Li3AgCl3Br (space group I4mm), +2% uniaxial strain along [110]; HSE06@PBE; calculated band-gap energy: 3.65 eV
ScLuAl2O6 (space group P-3m1); DFT (PBE); lowest zone-center optical phonon frequency (negative if imaginary): 102.7 cm-1; orientationally averaged electronic relative permittivity εr,∞: 3.978; n∞ (orientational average): 1.995; refractive index difference ne − no: -0.066
PtNi₂Cu₄ (space group R3m, no. 160); EAM (force field); lowest zone-center optical phonon frequency (negative if imaginary): 40.01 cm-1
Au (space group Fm-3m); DFT (PBEsol); density: 19.27 g/cm3; average distance from each atom to its closest neighbor: 2.885 Å; a-axis length: 4.080 Å; average nearest-neighbor distance at the 12-coordinate Au site: 2.885 Å [experimental value: density = 19.3 g/cm³ (native gold), a = 4.08 Å (fcc)]
Nb₂Cd₃P₄ (space group P4̄3m, no. 215); DFT (PBEsol); density of states within about 0.2 eV of the Fermi energy: 0.663 states/eV per atom
Rb₂MnTe₂ (space group Ibam, no. 72); PET-OMat-S (machine-learned potential); cell volume per atom: 41.0 Å^3/atom [experimental value: volume = 39.08 Å³/atom (diffraction)]
NbWS₄, two-dimensional crystal, biaxially strained in plane by +0.8%; DFT (PBEsol); density of states within about 0.2 eV of the Fermi energy: 0.418 states/eV per atom; strain-induced change in total energy: 1.983 meV/atom; average in-plane stress σ2D (+ tensile, − compressive): 1.335 N/m
CuAlCr₄S₈ (space group F4̄3m, no. 216), (111) plane strained biaxially by +2%; DFT (PBEsol); largest single-site spin moment (m_max): 2.868 Bohr magnetons; strain-induced change in total energy: 6.970 meV/atom; direction-averaged in-plane stress σip (positive for tension): 3.396 GPa [experimental value: unstrained CuAlCr4S8 (F-43m): ordered moment = 2.2 μB (for Cr, 2 K, powder neutron diffraction)]
In2GaAlO6 (space group Cm); DFT (PBEsol); minimum distance from In to its nearest neighbors: 2.014 Å; longest In–X distance (X = first-shell neighbor): 2.539 Å
VWS₄ (space group P3̄m1, no. 164); DFT (PBEsol); calculated band-gap energy: 0.00 eV
HfGeSi₂O₈ (space group I4̄m2, no. 119), (001) plane strained biaxially by +1.6%; rVV10; calculated minimum direct band gap: 1.090 eV
NbSnS4, sheet; DFT (PBE); workfunction: 6.14 eV